{"formula": "AlB2-type vanadium diboride", "xc": "DFT (PBEsol)", "volume [Å³ per atom]": 8, "experimental value": "volume = 7.82 Å³/atom (diffraction)"}
{"formula": "cubic diamond (carbon)", "case": "+1% (001) biaxial strain", "xc": "GW (G0W0@PBE)", "calculated smallest direct gap [eV]": 7.081, "experimental value": "unstrained C (diamond, Fd-3m): smallest direct gap = 7.3 eV"}
{"formula": "Al5 Rh1 Sc2", "sg": "I4/mmm", "xc": "PET-OMAD-S (machine-learned potential)", "transverse speed of sound in a polycrystal [km/s]": 4.095, "elastic Debye temperature [K]": 532.4}
{"formula": "Pb1 S4 Sc3", "sg": "Pm-3m", "xc": "DFT (PBEsol)", "remark": "doubtful: the cell and its end members may not have kept one structure", "energy of mixing from ScS and PbS in the Fm-3m structure [meV/atom]": 214.5}
{"formula": "diamond cubic Si", "sg": "Fd-3m", "xc": "SCC-DFTB (tight binding)", "volume [Å³ per atom]": 20, "experimental value": "volume = 20.02 Å³/atom (diffraction)"}
{"formula": "Ag2 Al1 Cu1", "sg": "P3m1", "xc": "DFT (PBEsol)", "density of states within about 0.2 eV of the Fermi level [states/eV per atom]": 0.282, "mean Fermi velocity [10⁵ m/s]": 8.577, "shear modulus (Hill average) [GPa]": 37.80, "Young's modulus (Hill average) [GPa]": 102.7, "elastic constant C11 [GPa]": 166.4, "elastic constant C12 [GPa]": 101.8}
{"formula": "C1 N2 Nb1 Zr2", "sg": "P3m1", "xc": "PET-OMAD-S (machine-learned potential)", "bulk modulus [GPa]": 247}
{"formula": "La1 Nb2 O8 Y1", "sg": "C2", "xc": "PET-OMAD-S (machine-learned potential)", "bulk modulus [GPa]": 131}
{"formula": "rhombohedral elemental antimony", "xc": "PBE+D3(BJ)", "remark": "doubtful", "density of states within about 0.2 eV of the Fermi level [states/eV per atom]": 0.078}
{"formula": "rock-salt LaP", "sg": "Fm-3m", "case": "at 4 GPa", "xc": "WC+SOC", "density of states within about 0.2 eV of the Fermi level [states/eV per atom]": 0.129}
{"formula": "Ag", "sg": "Fm-3m", "case": "-1% biaxial strain in the (001) plane", "xc": "SCC-DFTB (tight binding)", "volume [Å³ per atom]": 19, "experimental value": "unstrained Ag (Fm-3m): volume = 17.06 Å³/atom (diffraction)"}
{"formula": "AlCu", "sg": "P63/mmc", "xc": "DFT (PBEsol)", "resistivity from phonons at 300 K (in the basal plane) [μΩ cm]": 8.729, "resistivity from phonons at 300 K (along c) [μΩ cm]": 7.198, "electron-phonon coupling constant λ": 0.278, "electrons' mean free path at 300 K [nm]": 17.18, "experimental value": "AlCu (C2/m): resistivity = 8.7 μΩ cm (295 K); AlCu (body-centered orthorhombic): resistivity = 11.4 μΩ cm"}
{"formula": "titanium monosulphide", "sg": "P4/nmm", "case": "constrained to the ZrS lattice", "xc": "DFT (PBEsol)", "resistivity times mean free path, ρλ (in the basal plane) [10⁻¹⁶ Ω m²]": 5.793, "resistivity times mean free path, ρλ (along c) [10⁻¹⁶ Ω m²]": 61.53}
{"formula": "delta-TiH2", "sg": "Fm-3m", "xc": "MS2", "density of states within about 0.2 eV of the Fermi level [states/eV per atom]": 0.539, "mean Fermi velocity [10⁵ m/s]": 2.030}
{"formula": "Be1 Cd1 Te3 Zn1", "sg": "P3m1", "xc": "DFT (PBEsol)", "bulk modulus [GPa]": 49}
{"formula": "Al1 N3 Sc1 Y1", "sg": "P3m1", "case": "ε_biax = -3% in the (0001) plane, all other strains zero", "xc": "DFT (r2SCAN)", "energy relative to the unstrained cell [meV/atom]": 36.04, "mean in-plane stress, positive in tension [GPa]": -17.44}
{"formula": "Ge1 La1 Li1", "sg": "P63mc", "xc": "DFT (PBEsol)", "shear modulus (Hill average) [GPa]": 38.47, "Young's modulus (Hill average) [GPa]": 93.78, "elastic constant C11 [GPa]": 110.9, "elastic constant C12 [GPa]": 32.27, "elastic constant C13 [GPa]": 34.49, "elastic constant C33 [GPa]": 80.74}
{"formula": "Cd1 Mg3 O4", "sg": "Pm-3m", "xc": "PET-OMAD-S (machine-learned potential)", "bulk modulus [GPa]": 153}
{"formula": "lithium calcium germanate", "sg": "I-42m", "case": "+1.5% (001) biaxial strain", "xc": "PET-OMat-S (machine-learned potential)", "energy relative to the unstrained cell [meV/atom]": 1.791, "mean in-plane stress, positive in tension [GPa]": 1.875}
{"formula": "zinc-blende copper monobromide", "case": "pressure: 0.5 GPa", "xc": "DFT (PBEsol)", "shear modulus (Hill average) [GPa]": 12.45, "Young's modulus (Hill average) [GPa]": 34.83, "elastic constant C11 [GPa]": 66.59, "elastic constant C12 [GPa]": 52.96, "elastic constant C44 [GPa]": 18.62, "experimental value": "CuBr (F-43m) at ambient pressure: C11 = 43.5 GPa, C12 = 34.9 GPa, C44 = 14.7 GPa"}
{"formula": "zinc-blende indium monophosphide", "sg": "F-43m", "case": "pressure: 3 GPa", "xc": "DFT (PBEsol)", "volume [Å³ per atom]": 24, "experimental value": "InP (F-43m) at ambient pressure: volume = 25.27 Å³/atom (diffraction)"}
{"formula": "LaH3", "sg": "Fm-3m", "xc": "DFT-LDA", "formation energy [eV per atom]": -0.7}
{"formula": "Cu2ZnGeS4", "sg": "I-42m", "case": "on the lattice of Cu2ZnGeSe4", "xc": "DFT (PBEsol)", "mean distance to the nearest neighbour [Å]": 2.385, "mean distance from the S site to its 4 nearest neighbours [Å]": 2.407}
{"formula": "zinc-blende AlP", "sg": "F-43m", "case": "+2% biaxial strain in the (001) plane, other dimensions held", "xc": "WC", "calculated band gap [eV]": 1.4, "experimental value": "unstrained AlP (F-43m): band gap = 2.45 eV (300 K, indirect absorption edge)"}
{"formula": "trilithium arsenide", "sg": "Fm-3m", "xc": "PBEsol on HSE06 bands + SOC", "electron mobility at 300 K (mean over directions) [cm²/(V s)]": 105.8, "hole mobility at 300 K (mean over directions) [cm²/(V s)]": 53.32}
{"formula": "C4 Si1 Sn3", "sg": "P-43m", "xc": "PET-OMAD-S (machine-learned potential)", "shear modulus (Hill average) [GPa]": 87.88, "Young's modulus (Hill average) [GPa]": 220.0, "highest zone-centre vibration of the computed cell [cm⁻¹]": 668.4, "energy of mixing from SiC and SnC in the F-43m structure [meV/atom]": 66.52, "Poisson's ratio (Hill average)": 0.252, "Vickers hardness (empirical estimate) [GPa]": 13.27}
{"formula": "Mg1 O2 Zn1", "sg": "P-6m2", "xc": "HSE06@PBE", "calculated smallest direct gap [eV]": 3.845, "experimental value": "Mg1 O2 Zn1 (alloy, P63mc): band gap = 4.5 eV (film)"}
{"formula": "magnesium aluminium oxide spinel", "xc": "HSE06@PBE", "calculated smallest direct gap [eV]": 7.058}
{"formula": "TiSiC2", "sg": "P-4m2", "xc": "DFT (PBE)", "mean electron effective mass [electron masses]": 0.51}
{"formula": "layered LiRhO2", "sg": "R-3m", "xc": "DFT (PBEsol)", "volume [Å³ per atom]": 9}
{"formula": "Ca1 H1 Sc1 Si1", "sg": "P3m1", "case": "constrained to the CaAlSiH lattice", "xc": "DFT (PBEsol)", "mean distance to the nearest neighbour [Å]": 2.256, "mean distance from the Sc site to its first shell of neighbours [Å]": 2.100}
{"formula": "As1 B2 Sb1", "sg": "R3m", "xc": "DFT (PBEsol)", "remark": "without LO-TO splitting", "highest zone-center phonon frequency [cm⁻¹]": 674}